DFT results

Formula; Symmetry; System; lab value; Theory; Remark; Result
LuTaO4; Pmn21; -; -; GGA-PBE; -; formation energy from the elements -3.17 eV per atom
Bi1 Cu1 O4 Sm1; I4mm; under uniaxial strain of +2.4% in the [100] direction; -; GGA-PBE; -; total magnetic moment per atom 0.69 μB per atom
L1₁-ordered CuPt; -; -; -; GGA-PBEsol; -; volume 13.4 Å³/atom
Ba2 O4 Sn1; Pnma; -; -; GGA-PBE; -; calculated minimum direct energy gap 2.941 eV
Cu2 Ga1 In1 Se4; I-4; -1.5% equibiaxial strain in (100); -; GGA-PBEsol; -; volume 22.6 Å³/atom
Mn3Ni20P6; Fm-3m; -; -; GGA-PBE; -; total magnetic moment per atom 0.49 μB per atom
PdTe2; Pa-3; -; PdTe2 (P-3m1): volume = 23.90 Å³/atom (113 K, diffraction); GGA-PBEsol; -; volume 23.9 Å³/atom
AgIn; P3m1; +2.4% biaxial strain in the (0001) plane; -; GGA-PBEsol; doubtful: the k-mesh, or the interpolation on it, may be too coarse; electronic DOS in a window of about ±0.2 eV centered on the Fermi energy 0.341 states/eV per atom
Hf1 O6 Pb2 Ti1; P4/mmm; -; -; r²SCAN; doubtful: it includes the strain energy of another functional's geometry; formation energy from the elements -2.70 eV per atom
Al3 B4 N8 Sc1; Pm; -; -; HSEsol; -; calculated minimum direct energy gap 3.625 eV
Li2 Se2 V1; Fmm2; -; -; GGA-PBEsol; -; total magnetic moment per atom 0.60 μB per atom
wurtzite GaP; -; shear strain of +5.4% between the [0001] and [11-20] directions; -; r²SCAN; -; "E_strain 8.607 meV per atom; shear stress 2.515 GPa"